{"compound": "MoWS4", "space_group": "P-6m2", "system": "-3% strain along [11-20], no Poisson relaxation", "method": "revPBE0", "calculated band gap Eg [eV]": 2.13, "lab value": "unstrained MoWS4 (alloy, P63/mmc): band gap = 1.4 eV (photoluminescence at ambient conditions)"}
{"compound": "Al2AsSb", "space_group": "P-4m2", "system": "ε_biax = +2.4% in the (001) plane, all other strains zero", "method": "r2SCANh", "calculated band gap Eg [eV]": 1.47}
{"compound": "Sc2TeS", "space_group": "R3m", "system": "-2% biaxial strain in the (11-20) plane", "method": "r²SCAN", "calculated band gap Eg [eV]": 0.00}
{"compound": "GaHf4Si", "space_group": "I422", "method": "HSEsol+SOC", "calculated band gap Eg [eV]": 0.00}
{"compound": "Ga3In3SSe5", "space_group": "Cm", "method": "HISS", "calculated band gap Eg [eV]": 1.87}
{"compound": "In4TaHf", "space_group": "P4/mmm", "method": "HISS+SOC", "calculated band gap Eg [eV]": 0.00}
{"compound": "TlAsF6 (thallium hexafluoroarsenate)", "space_group": "R-3", "method": "GW (G0W0@PBEsol)", "calculated band gap Eg [eV]": 8.68}
{"compound": "K5H4Cl", "space_group": "Immm", "method": "HSE", "calculated band gap Eg [eV]": 4.67}
{"compound": "alpha-molybdenum monoboride", "system": "[110]–[001] shear strain: +2.25%", "method": "HSE", "calculated band gap Eg [eV]": 0.00, "lab value": "unstrained MoB (α, I41/amd): band gap = 0 eV (metallic, no gap)"}
{"compound": "ZnMgTe2", "space_group": "P-4m2", "system": "(100) biaxial strain, ε = +0.5%", "method": "TASK", "calculated band gap Eg [eV]": 2.94}
{"compound": "PtMnO4", "space_group": "P-1", "method": "HSE", "calculated band gap Eg [eV]": 2.14}
{"compound": "Sc2LuS3", "space_group": "P-3m1", "method": "r²SCAN", "calculated band gap Eg [eV]": 0.00}
{"compound": "Mg6La4AgAu", "space_group": "Fmm2", "method": "HSE", "calculated band gap Eg [eV]": 0.00}
{"compound": "InScSb2Se6", "space_group": "R3m", "method": "HSE", "calculated band gap Eg [eV]": 0.64}
{"compound": "Al4AsSb3", "space_group": "P3m1", "system": "+3% strain along [0001], no Poisson relaxation", "method": "HSE", "calculated band gap Eg [eV]": 0.87}
{"compound": "Y3LaO4F4", "space_group": "I4mm", "method": "HSE", "calculated band gap Eg [eV]": 6.31}
{"compound": "Ti2NbV3N6", "space_group": "R3", "method": "HSE", "calculated band gap Eg [eV]": 0.00}
{"compound": "Ag2RuW", "space_group": "I-4m2", "method": "HSE12s", "calculated band gap Eg [eV]": 0.00}
{"compound": "Sn8Cu2CoIn", "space_group": "I4/mmm", "method": "HSE12s", "calculated band gap Eg [eV]": 0.00}
{"compound": "In2LiNaSe4", "space_group": "I-4", "method": "HSE", "calculated band gap Eg [eV]": 2.49}
{"compound": "ZrTeS4", "space_group": "P2/m", "method": "HSE06+D3(BJ)", "calculated band gap Eg [eV]": 1.30}
{"compound": "In2Si2O7 (indium disilicate)", "space_group": "P2_1/c", "method": "r2SCAN+D3(BJ)", "calculated band gap Eg [eV]": 3.64}
{"compound": "NaK3Cs2H4F2", "space_group": "C2", "system": "(001) biaxial strain, ε = +0.5%", "method": "DD-PBE0", "calculated band gap Eg [eV]": 6.07}
{"compound": "Cd3Hg2Se5", "space_group": "R3m", "system": "+1% biaxial strain in the (10-10) plane", "method": "CAM-B3LYP+SOC", "calculated band gap Eg [eV]": 2.71}